Simulation summary

Ba1 Ca1 O6 Ti2 (P4/mmm) / PBEsol / volume: 11.9 Å³/atom
In6 N1 P5 (P31m) / PBEsol / volume: 23.4 Å³/atom
Bi3 S6 Sb1 (R3m) / PBE+D3(BJ) / volume: 25.0 Å³/atom
Cu2 O6 Sn1 W1 (R-3) / LAK / volume: 11.2 Å³/atom
Ca2 O6 Te1 Ti1 (C2/m) / PBE / volume: 12.9 Å³/atom
S4 W1 Zr1 (P-6m2) / PBE+D3(BJ) / volume: 19.3 Å³/atom
Co1 Pb2 S4 Zn1 (P4/mmm), 3 GPa / PBEsol / volume: 22.7 Å³/atom
CdZn2O3 (Imm2) / PBE+D4 / volume: 13.5 Å³/atom
Ag1 Li2 O4 Ta1 (P-6m2) / PET-MAD-S 1.6 (machine-learned potential) / volume: 13.0 Å³/atom
Ag3 Eu1 Hg2 (Cmmm) / SevenNet-0 (machine-learned potential) / volume: 23.9 Å³/atom
Nb1 O8 Ti2 V1 (Cmm2), 3 GPa / MACE-MPA-0 (machine-learned potential) / volume: 11.0 Å³/atom
TiO2(B) / PBE / volume: 12.2 Å³/atom [experiment: TiO2 (P42/mnm): volume 10.39 Å³/atom (300 K, diffraction)]